First-principles data

1. L12 Ni3Cu, at 8 gigapascals: DFT (PBEsol) volume 10 Å3/atom
2. tantalum molybdenum sulfide (TaMoS4) (P-6m2), biaxial ε∥ = -1%, (0001) plane: PBE+D3(BJ) volume 18 Å3/atom
3. In3GaPAs3 (Pmm2): LAK volume 28 Å3/atom
4. BiSbS3 (R3m): DFT (PBEsol) volume 22 Å3/atom
5. Be-Fe-Ni compound BeFeNi2 (P4/mmm), biaxial ε∥ = +2.25%, (001) plane: DFT (PBE) volume 10 Å3/atom
6. Pt-Pd compound PtPd2 (Cmmm): DFT (PBE) volume 15 Å3/atom
7. M'-yttrium tantalate (P2/c), starting from a monoclinic Pc cell: DFT (PBEsol) volume 12 Å3/atom [experimental value: volume = 12.22 Å³/atom (diffraction)]
8. Ga4S3Te3 (Immm): DFT (r2SCAN) volume 22 Å3/atom
9. monoclinic zirconia (P21/c), +2% [001] uniaxial strain: rigid-ion Morse (force field) volume 12 Å3/atom [experimental value: unstrained ZrO2 (P21/c): volume = 11.70 Å³/atom (diffraction)]
10. GeMo3C3Sn (P3m1), at 10 gigapascals: DFT (PBE) volume 15 Å3/atom
11. KBa2Bi3O9 (P-3m1): DFT (PBEsol) volume 16 Å3/atom
12. dysprosium samarium manganese carbide (DySmMn8C2) (P6/mmm): DFT (PBE) volume 13 Å3/atom
13. lutetium indium gallium oxide (Lu2InGaO6) (P-3m1): SevenNet-l3i5 (machine-learned potential) volume 14 Å3/atom
14. SbB3N4 (C2/m): rev-vdW-DF2 volume 11 Å3/atom
15. antimony (Pm-3m), initial space group R-3m: r2SCAN+D4 volume 29 Å3/atom [experimental value: volume = 31.55 Å³/atom (diffraction)]
16. YZrCo4 (F-43m), at 15 GPa: DFT (PBEsol) volume 13 Å3/atom
17. hafnium tin oxide (HfSn3O8) (R-3m): DFT (PBE) volume 16 Å3/atom
18. lanthanum palladium germanide (LaPd2Ge2) (I4/mmm), -1.5% [001] uniaxial strain: optB88-vdW volume 20 Å3/atom
19. AsGaSe2Te (R3m): DFT (LDA) volume 23 Å3/atom
20. titanium monohydride (P42/mmc), at 10 gigapascals: DFT (LDA) volume 9 Å3/atom
21. Bi4Se3Te3 (C2): DFT (PBEsol) volume 31 Å3/atom
22. aluminum phosphate (P21), biaxial ε∥ = -3%, (010) plane: MACE-MPA-0 (machine-learned potential) volume 15 Å3/atom [experimental value: unstrained AlPO4 (P3121): volume = 12.86 Å³/atom (diffraction)]
23. CuPt-ordered InGaP2 (R3m), +2% biaxial strain in the (0001) plane: DFT (LDA) volume 23 Å3/atom
24. calcium cadmium arsenide (CaCd2As2) (P-3m1): CHGNet 0.3.0 (machine-learned potential) volume 25 Å3/atom [experimental value: volume = 23.99 Å³/atom (diffraction)]
25. La2Lu2N3F3 (Pm), +2% biaxial strain in the (001) plane: MACE-MPA-0 (machine-learned potential) volume 16 Å3/atom
26. Hf2TiVN4 (Cmmm), +2% biaxial strain in the (001) plane: MACE-MPA-0 (machine-learned potential) volume 11 Å3/atom
27. TiNiSi4 (R-3m), +1% uniaxial strain along [11-20]: MACE-MPA-0 (machine-learned potential) volume 15 Å3/atom
28. titanium vanadium oxide (TiVO4) (Cmmm): DFT (PBEsol) volume 10 Å3/atom
29. Nb2Si3C5 (R3m): PET-OMat-S (machine-learned potential) volume 12 Å3/atom
30. gallium tantalum niobium nitride (Ga2TaNbN4) (P-6m2), P-6m2 chemical order, 40% hetero-pairs: MACE-MPA-0 (machine-learned potential) volume 10 Å3/atom
31. titanium tantalum niobium nitride (TiTaNb2N4) (P3m1): r2SCAN+D3(BJ) volume 10 Å3/atom
32. Rb2Sn2O5 (P4/mmm), +1.2% uniaxial strain along [100]: DFT (PBEsol) volume 16 Å3/atom